GaAl3PAs3 (Cm) (on the lattice of GaAl3PSb3) was studied in GGA-PBEsol, where its frequency of the lowest Γ-point optical mode (negative values denote imaginary frequencies) equals 76.32 cm^-1. MgSiO3 (Ibam) was studied in r2SCAN meta-GGA, where its V/N equals 14.0 Å^3/atom. Experimentally, MgSiO3 (Pbca) has a volume of 10.39 Å³/atom (diffraction). Within DFT-LDA, Hg3Zn2Se5 (R3m) is found to have a V/N of 25.5 Å^3/atom. LiAg2NbSe4 (P-42m) was studied in PET-OMat-S (machine-learned potential), where its Hill-averaged shear modulus GH equals 8.60 GPa, its Young's modulus E in the Hill approximation equals 21.64 GPa, its elastic modulus C11 equals 44.87 GPa, its elastic modulus C12 equals 5.63 GPa, its elastic modulus C13 equals 2.98 GPa and its elastic modulus C33 equals 26.06 GPa. InAl4As4Sb (I-4m2) (on the lattice of GaAl4As4Sb) was studied in r2SCAN meta-GGA, where its ⟨dNN⟩ equals 2.473 angstrom and its mean distance d_avg of the 4 nearest atoms from the In site equals 2.585 angstrom. In3AuAs4 (I-42m) was studied in rev-vdW-DF2, where its N(E) within ~0.2 eV of EF equals 0.512 states/eV per atom. SeO2 (Pmc21) (+1% uniaxial strain along [010]) was studied in rVV10 (remark: doubtful: it relaxed to a cell whose proportions differ from the given one's by over 8%; without LO-TO splitting), where its maximum zone-center phonon frequency (no LO-TO splitting) equals 855 cm^-1. Within HSE12, Ti2TaGe (Fm-3m) is found to have a computed energy band gap of 0.00 eV. Within N12, WMoO6 (R3m) (at 2 GPa) is found to have a computed energy band gap of 1.93 eV. Ni3Co2Cu (P-3m1) (on the lattice of Ti3Co2Cu) was studied in GGA-PBEsol, where its N(E) within ~0.2 eV of EF equals 1.828 states/eV per atom, its spin polarization near EF equals -80.48 % and its maximum atom-resolved spin moment equals 1.954 Bohr magnetons. MnAu2Ga (Fm-3m) (+2.4% uniaxial strain along [110], other dimensions held) was studied in r2SCAN+rVV10, where its N(E) within ~0.2 eV of EF equals 0.361 states/eV per atom, its average electron speed at the Fermi level equals 9.360 10⁵ m/s, its spin polarization near EF equals -21.27 %, its maximum atom-resolved spin moment equals 4.243 Bohr magnetons, its strain energy per atom equals 4.949 meV atom⁻¹ and its longitudinal stress in uniaxial tension (+) or compression (−) equals 3.834 GPa. Zn3SnS4 (I-42m) was studied in r2SCAN meta-GGA, where its computed smallest direct gap equals 1.909 eV.